First-principles data

PBEsol run on RbLiTa2O6 (R3m, #160) finished: density = 7.166 g/cm3, average nearest-neighbor distance ⟨dNN⟩ = 2.025 Å, a-axis lattice constant = 5.616 Å, c lattice constant = 14.00 Å, average nearest-neighbor distance at the 12-coordinate Rb site = 2.828 Å
PBE run on GaTe, 2D sheet, biaxial in-plane strain ε = -2.4% finished: strain energy Es = 10.60 meV atom⁻¹, average in-plane stress (tensile positive) = -1.836 N/m
optB88-vdW run on Ta2O5 (C2/m, #12), -0.5% biaxial strain parallel to (001) finished: strain energy Es = 0.882 meV atom⁻¹, mean in-plane stress (negative in compression) = -2.128 GPa
HSE06@PBE run on LaPb2TaO6 (R-3, #148) finished: calculated minimum direct energy gap = 4.054 eV
r²SCAN+D3(BJ) run on SiGe3C4 (P-43m, #215), +1% axial strain in the [001] direction finished: calculated band gap Eg = 1.97 eV
PBEsol run on Mg3SeTe2 (P3m1, #156) finished: density = 3.652 g/cm3, average nearest-neighbor distance ⟨dNN⟩ = 2.683 Å, a-axis lattice constant = 4.450 Å, c lattice constant = 21.59 Å, average nearest-neighbor distance at the 4-coordinate Mg site = 2.720 Å
PBEsol run on MgZn3S3Se (R3m, #160), +1% axial strain in the [1-100] direction finished: a-axis lattice constant = 3.912 Å, c lattice constant = 38.10 Å, density = 3.930 g/cm3, average nearest-neighbor distance ⟨dNN⟩ = 2.353 Å, shortest Se–X distance (X in the first shell) = 2.413 Å, longest Se–neighbour distance in the first coordination sphere = 2.439 Å
PET-OMAD-S (machine-learned potential) run on WNb2 (P-3m1), +1% biaxial strain in the (0001) plane, other dimensions held finished: lowest zone-center optical phonon frequency (negative if imaginary) = 124.2 cm⁻¹
PBE run on Y3TaO7 (Cmcm, #63), -1% biaxial strain parallel to (001) finished: cell volume per atom = 13.2 Å³ per atom; vs expt.: unstrained Y3TaO7 (C2221): volume = 13.17 Å³/atom (diffraction)
PBEsol run on SmCa (P4/mmm, #123) finished: net magnetization = 3.38 μB per atom
LAK run on Sn2PbSi (Pmm2, #25), +1.5% biaxial strain parallel to (001) (remark: doubtful) finished: electronic density of states near the Fermi level (within about 0.2 eV) = 0.086 states/eV per atom
GFN1-xTB (tight binding) run on GeSi2N4 (Pm), -0.5% biaxial strain in the (100) plane finished: hole eff. mass (directional harmonic avg.) = 1.984 mₑ, strain energy Es = 0.546 meV atom⁻¹, mean in-plane stress (negative in compression) = -1.489 GPa
PBEsol run on Cd3SSe2 (I-4m2) finished: G_VRH = 15.98 GPa, VRH Young's modulus = 43.74 GPa, C11 = 82.45 GPa, C12 = 34.88 GPa, C13 = 49.33 GPa
PBE0 run on CuPt-ordered In2PAs (R3m) finished: calculated band gap Eg = 1.25 eV
PBE run on LuV4Si2 (P4_2/mnm, #136) finished: net magnetization = 0.00 μB per atom
SevenNet-0 (machine-learned potential) run on Sr2MoO4 (I4/mmm), at 6 GPa finished: cell volume per atom = 14.3 Å³ per atom
PBEsol run on ZrTiN2 (P4/mmm, #123) finished: electronic density of states near the Fermi level (within about 0.2 eV) = 0.419 states/eV per atom, average Fermi velocity = 7.299 10⁵ m/s
PBEsol run on NbZrC (P3m1, #156) (remark: doubtful: it includes the strain energy of another functional's geometry) finished: ΔEf = -0.56 eV/atom
PET-MAD-S 1.6 (machine-learned potential) run on Cd2TeSe (Cm, #8), -3% axial strain in the [010] direction finished: strain energy Es = 3.532 meV atom⁻¹, uniaxial normal stress (compression negative) = -1.212 GPa
PBE run on LiGaS2 (P-3m1, #164), ε_biax = +3% in the (0001) plane, all other strains zero finished: calculated minimum direct energy gap = 1.996 eV; vs expt.: unstrained LiGaS2 (Pna21): band gap = 4.15 eV
mBJ run on Sr2CdP2 (Ibam, #72) finished: hole eff. mass (directional harmonic avg.) = 0.503 mₑ
r²SCAN+rVV10 run on Mg3ZnO4 (Cmmm, #65) finished: cell volume per atom = 9.3 Å³ per atom
PBEsol run on CdTe, under 1 GPa pressure finished: a-axis lattice constant = 6.444 Å, density = 5.957 g/cm3, average nearest-neighbor distance ⟨dNN⟩ = 2.790 Å, shortest Te–X distance (X in the first shell) = 2.790 Å, longest Te–neighbour distance in the first coordination sphere = 2.790 Å, volumetric change = -2.233 %; vs expt.: CdTe (F-43m) at ambient pressure: density = 5.85 g/cm³ (300 K); CdTe (β, cubic, F-43m) at ambient pressure: a = 6.48 Å
PET-MAD-S 1.6 (machine-learned potential) run on C15 NaAu2, -0.5% biaxial strain parallel to (001) finished: cell volume per atom = 20.2 Å³ per atom; vs expt.: unstrained NaAu2 (Fd-3m): volume = 20.16 Å³/atom (diffraction)
PBE run on HfW2N3 (P-3m1, #164), under 4 GPa pressure finished: electronic density of states near the Fermi level (within about 0.2 eV) = 0.409 states/eV per atom
PET-OMAD-S (machine-learned potential) run on YScInN3 (P-3m1, #164), P-3m1 ordering, 33% unlike pairs finished: ΔEf = -1.24 eV/atom
SCAN run on Fe (Fm-3m) (remark: doubtful) finished: calculated band gap Eg = 0.00 eV; vs expt.: Fe (Im-3m): band gap = 0 eV (a metal, no gap)
PBEsol+U run on ThDy (Pm-3m, #221) (remark: not the ground state; doubtful: the cell isn't fully relaxed) finished: net magnetization = 2.16 μB per atom
PBEsol run on SrCu2S2 (I4/mmm) finished: hole eff. mass (directional harmonic avg.) = 1.254 mₑ, G_VRH = 30.48 GPa, VRH Young's modulus = 81.24 GPa, C11 = 155.8 GPa, C12 = 32.63 GPa
PBEsol run on LiLaV2O7 (I-4m2, #119), +2% axial strain in the [110] direction finished: cell volume per atom = 11.7 Å³ per atom
LDA run on In2TeSe (P6_3mc, #186) finished: cell volume per atom = 30.5 Å³ per atom
PBE run on Ruddlesden-Popper Sr2ZrO4, under 4 GPa pressure finished: cell volume per atom = 15.4 Å³ per atom